According to GW (G0W0 from PBE), vacancy-ordered double perovskite Cs2PtCl6 (Fm-3m) (+1.5% biaxial strain in the (001) plane) has a calculated lowest direct band-gap energy E_dir of 4.397 eV. As measured, unstrained Cs2PtCl6 (Fm-3m) has an optical gap of 2.16 eV (powder).
According to DFT (PBE), TiAl5 (C2/m) (on the lattice of NiAl5) has an average distance from each atom to its closest neighbor of 2.728 angstrom and an average nearest-neighbor distance at the 12-coordinate Ti site of 2.762 angstrom.
At the DFT (PBEsol) level, VNbO4 (Cmmm) shows a longest Nb bond length in the first coordination shell of 2.004 angstrom.
According to r2SCAN meta-GGA, tetragonal SbGaN₂ (P4̄m2) has a DOS near EF (about ±0.2 eV) of 0.350 states/eV per atom and a mean Fermi velocity ⟨vF⟩ of 4.425 10⁵ m/s.
At the PET-OMat-S (machine-learned potential) level, orthorhombic AlIn₄P₅ (Imm2) (-2.4% (100) biaxial strain) shows an elastic strain energy of 11.90 meV atom⁻¹ and an avg. in-plane stress (+ = tension) of -3.194 GPa.
At the DFT (PBE) level, NaLiCl2 (P4/mmm) (-3% biaxial strain in the (001) plane) shows a cell volume per atom of 19.5 Å3/atom.
At the DFT-LDA level, rhombohedral YNaF₄ (R3̄m) (at the lattice parameters of NaInF₄) shows an average distance from each atom to its closest neighbor of 2.182 angstrom and an average nearest-neighbor distance at the 8-coordinate Y site of 2.203 angstrom.
According to PBEsol+D3(BJ), In2GaAlSe6 (R3) (-1.5% uniaxial strain along [11-20]) (remark: doubtful: the k-mesh, or the interpolation on it, may be too coarse) has a DOS near EF (about ±0.2 eV) of 0.017 states/eV per atom.